## TaMo3 [P4/mmm]
r²SCAN results
V/N: 16.2 Å3/atom

## diyttrium carbide [#166], at a pressure of 6 GPa
r²SCAN results
V/N: 21.4 Å3/atom
experimental value: Y2C (R-3m) at ambient pressure: volume 22.71 Å³/atom (diffraction)

## TiCd [#129], ε_biax = +3% in the (001) plane
GGA-PBEsol results
V/N: 18.6 Å3/atom
experimental value: unstrained TiCd (P4/nmm): volume 18.88 Å³/atom (diffraction)

## dibarium nitride [#166], ε_biax = +3% in the (0001) plane
SevenNet-l3i5 (machine-learned potential) results
V/N: 37.7 Å3/atom
experimental value: unstrained Ba2N (R-3m): volume 35.03 Å³/atom (293 K, diffraction)

## rock-salt NaF [Fm-3m], +2% uniaxial strain along [111]
GGA-PBE results
V/N: 13.1 Å3/atom
experimental value: unstrained NaF (Fm-3m): volume 12.49 Å³/atom (341 K, diffraction)

## TaNbN [#129]
GGA-PBE results
V/N: 13.3 Å3/atom

## potassium tantalate [#221], ε_biax = +1% in the (001) plane
PET-OMAD-S+D3(BJ) (machine-learned potential) results
V/N: 12.7 Å3/atom
experimental value: unstrained KTaO3 (Pm-3m): volume 12.69 Å³/atom (298 K, diffraction)

## InAl2P3 [#156]
PET-OMat-S (machine-learned potential) results
V/N: 22.6 Å3/atom

## rock-salt BaTe [Fm-3m], at 1 GPa
PET-OMAD-S (machine-learned potential) results
V/N: 40.6 Å3/atom
experimental value: BaTe (Fm-3m) at ambient pressure: volume 42.62 Å³/atom (diffraction)

## 2H-tin disulfide, [1-100] axis strained uniaxially by -2.25%
SevenNet-l3i5+D3(BJ) (machine-learned potential) results
V/N: 22.4 Å3/atom

## ScAuGe [#186]
PET-OMat-S (machine-learned potential) results
V/N: 19.0 Å3/atom
experimental value: volume 18.34 Å³/atom (diffraction)

## germanium carbide [#166], ε_biax = +1.2% in the (0001) plane
PBE+D3(BJ) results
V/N: 12.8 Å3/atom

## titanium [#225]
r²SCAN results
V/N: 17.4 Å3/atom
experimental value: Ti (P63/mmc): volume 17.64 Å³/atom (diffraction)

## rhombohedral aluminum carbide
PET-OMAD-S (machine-learned potential) results
V/N: 11.5 Å3/atom
experimental value: volume 11.42 Å³/atom (diffraction)

## VTaC2 [#187]
GGA-PBEsol results
V/N: 11.7 Å3/atom

## dimolybdenum nitride [#136]
PET-OMAD-S (machine-learned potential) results
V/N: 12.1 Å3/atom
experimental value: Mo2N (I41/amd): volume 11.76 Å³/atom (diffraction)